DFT results

La2Lu2Ge2O [I4/mmm] by PBEsol => incompressibility 83 GPa
YAuTe2 [P-3m1] by r²SCAN => E_form -0.93 eV/atom
Na2H4InO4Br [P4/nmm], at the lattice parameters of Na2H4InO4Cl by r²SCAN (remark: doubtful: two programs disagree under PBEsol) => direction-averaged hole mass mh (harmonic mean) 1.331 m_e
FePSe [P21/c], +0.75% uniaxial deformation along [001] by SevenNet-0 (machine-learned potential) => strain energy 0.345 meV atom⁻¹, uniaxial stress (+ tensile, − compressive) 1.024 GPa
Cu2Ti3O8 [C2/m] by r²SCAN => highest spin moment of any atom 0.657 μB
bcc Ar [Im-3m] by evGW0@r2SCAN => computed direct band gap 14.21 eV; vs experimental value: Ar (solid, Fm-3m): band gap 14.16 eV
MnAu3Al [P21/m] by r²SCAN => net magnetic moment μ 0.84 μB per atom
SnSiO4 [F-43m] by PBEsol (remark: doubtful) => direction-averaged hole mass mh (harmonic mean) 2.671 m_e
TaCo2Ni [I-4m2], under +3% shear between [100] and [001] by HISS => near-Fermi-level density of states (DOS, window half-width ≈ 0.2 eV) 0.305 states/eV per atom, spin polarization ratio near the Fermi energy -24.34 %, highest spin moment of any atom 2.206 μB
Ge6SnS3Se4 [Cm] by LDA => computed direct band gap 0.210 eV
SnHg2STe2 [Imm2] by PET-MAD-S 1.6 (machine-learned potential) => atomic volume 27.4 A^3/atom
FeTi2Ga2 [P4/mbm] by r²SCAN (remark: doubtful) => atomic volume 15.3 A^3/atom
Mg2Zn2SiGeO8 [Cm], pressure: 12 GPa by TPSS => computed direct band gap 2.360 eV
β-PbO [Pbcm], at 2 GPa by HSE06+D3 => computed direct band gap 3.195 eV; vs experimental value: PbO (P4/nmm) at ambient pressure: smallest direct gap 2.84 eV (300 K, optical absorption)
ZrMn6GaSn5 [P-6m2] by HSE06 => net magnetic moment μ 1.77 μB per atom
Ag3GaTe4 [I-42m] by MS1 => near-Fermi-level density of states (DOS, window half-width ≈ 0.2 eV) 0.641 states/eV per atom
MoO2 [R3m] by r2SCAN+D3(BJ) => elastic stiffness c33 59.87 GPa, elastic stiffness c44 14.46 GPa, Poisson's ratio νH in the Hill approximation 0.263
PuPt2 [Fd-3m] by LDA => atomic volume 17.9 A^3/atom; vs experimental value: volume 18.53 Å³/atom (diffraction)
NiCo2TiO6 [R3] by HSE06 => computed Eg 2.97 eV
Ti3Ni4 [I4/mmm] by HSE06 => atomic volume 12.9 A^3/atom; vs experimental value: Ti3Ni4 (R-3): volume 13.23 Å³/atom (diffraction)
TiNb2Pt4Al [R-3m] by PBEsol => atomic volume 15.8 A^3/atom
AuAg3 [Pmm2] by AM05 => E_form -0.03 eV/atom
MgPd5 [R32] by r²SCAN => D_calc 10.16 g/cm³, mean nearest-neighbour (NN) spacing 2.768 angstrom, lattice constant a 4.803 angstrom, length of lattice vector c 13.66 angstrom, mean distance between the magnesium site and the 12 closest atoms 2.779 angstrom
C4H12I2CuN20 [P4nc] by r2SCAN+D3(BJ)-ATM => net magnetic moment μ 0.03 μB per atom